When Se substituting for Cl (2-fold site) in TaOCl2Br (space group C2/m) (1 in 12) is calculated with r2SCAN+rVV10, the energy of substitution is 2.52 eV. When a (100) slab of Li4CuNBr2 (space group Immm, #71) (film 7.3 angstroms in thickness) is calculated with WC, the E_vac − E_CBM is 2.66 eV. We ran PBEsol on Zn_Ag in CaAu10Ag2 (space group P-1, #2) (substituted fraction x = 1/4) and found that its near-Fermi-level density of states (DOS, window half-width ≈ 0.4 eV) is 0.278 states/eV per atom. Experiment gives undoped ScVO4 (I41/amd) an optical gap of 3.49 eV (77 K, lowest band of the luminescence excitation spectrum). We ran r2SCANh on Ta_Sc in zircon ScVO4 (substituted fraction x = 1/6) and found that its calculated max. energy gap near E_F is 2.265 eV, its calculated electronic gap between occupied and empty levels is 1.016 eV, its net magnetic moment of the simulation cell (spin only) is 2 μ_B and its maximum site-projected spin moment is 0.742 μ_B. Measurements on Ga0.6Al0.4N (alloy, wurtzite, P63mc) find a band gap of 4.22 eV (film, 295 K, optical transmission). When ordered Ga0.6Al0.4N (space group Imm2, #44) is calculated with HSE06, the calculated max. energy gap near E_F is 3.891 eV and the calculated electronic gap between occupied and empty levels is 3.891 eV. When Fe_i[0] in YFe2O4 (space group C2/m, #12) (28-atom supercell) is calculated with mBEEF, the calculated max. energy gap near E_F is 0.379 eV and the calculated electronic gap between occupied and empty levels is 0.379 eV. We ran PBEsol on Sc_Nb in Nb2GaC MAX phase (substituted fraction x = 1/16) and found that its near-Fermi-level density of states (DOS, window half-width ≈ 0.4 eV) is 0.388 states/eV per atom. We ran r2SCAN on V_N[0] in Y4CNSe2 (space group P2/m, #10) (32-atom host supercell, chemical potentials taken from the elemental phases) and found that its formation energy is 4.16 eV. We ran r2SCAN on a (101) slab of TaPd5Al4 (space group P4/mmm, #123) (film 11.6 angstroms in thickness) and found that its work function is 4.34 eV. When Pb_Ge in SnCoGe (space group F-43m, #216) (substituted fraction x = 1/8) is calculated with optPBE-vdW, the near-Fermi-level density of states (DOS, window half-width ≈ 0.4 eV) is 0.662 states/eV per atom. We ran r2SCAN on a neutral As vacancy in La8PtAs3Te4 (space group R-3m) (32-atom cell) and found that its near-Fermi-level density of states (DOS, window half-width ≈ 0.4 eV) is 0.657 states/eV per atom. When a (100) slab of Ta3NbV (space group C2/m, #12) (film 19.8 angstroms in thickness) is calculated with mBEEF, the near-Fermi-level density of states (DOS, window half-width ≈ 0.2 eV) is 1.425 states/eV per atom. When a neutral H interstitial in In3Al4As7 (space group Cm) (42-atom cell, from the pure elements) is calculated with AM05 (remark: doubtful: it includes the strain energy of another functional's geometry), the formation energy is 1.50 eV. We ran PET-OMat-S (machine-learned potential) on Rh5NiAl6 (space group Immm, #71) and found that its mean atomic volume is 13.3 Å3/atom. We ran rSCAN on Ca3FeO4 (space group Pm-3m, #221) (remark: doubtful: it includes the strain energy of another functional's geometry) and found that its ΔE_f is -2.66 eV/atom. When CaIr2In7 (space group I4/mmm) is calculated with r2SCAN, the near-Fermi-level density of states (DOS, window half-width ≈ 0.2 eV) is 0.518 states/eV per atom.